Comparing methods with experiment: volume

### KBO2 (R-3c)
| source | value | notes |
|---|---|---|
| PBE0 | 14.59 Å³/atom | calculated |
| r²SCAN | 14.17 Å³/atom | calculated |
| revPBE+D3 | 14.53 Å³/atom | calculated |
| LDA | 13.12 Å³/atom | calculated |
| SCAN | 13.95 Å³/atom | calculated |
| lab | 14.37 Å³/atom | diffraction |

### NiAs-type ZrTe (P63/mmc)
| source | value | notes |
|---|---|---|
| LDA | 22.82 Å³/atom | calculated |
| PBEsol | 23.15 Å³/atom | calculated |
| r²SCAN | 24.12 Å³/atom | calculated |
| PBE | 24.1 Å³/atom | calculated |
| HSE06 | 23.52 Å³/atom | calculated |
| lab | 22.75 Å³/atom | diffraction |
| lab | 22.49 Å³/atom | diffraction |

### CsTbZnSe3 (Cmcm)
| source | value | notes |
|---|---|---|
| HSEsol | 29.59 Å³/atom | calculated |
| r²SCAN+rVV10 | 29.7 Å³/atom | calculated |
| HSE06 | 31.06 Å³/atom | calculated |
| lab | 29.93 Å³/atom | 153 K, diffraction |

### MgMoO4·H2O (P-1)
| source | value | notes |
|---|---|---|
| MACE-MPA-0+D3(BJ) (machine-learned potential) | 12.14 Å³/atom | calculated |
| PBEsol | 11.7 Å³/atom | calculated |
| PBE | 12.23 Å³/atom | calculated |
| MACE-MPA-0 (machine-learned potential) | 12.6 Å³/atom | calculated |
| r²SCAN | 11.77 Å³/atom | calculated |
| lab | 11.79 Å³/atom | diffraction |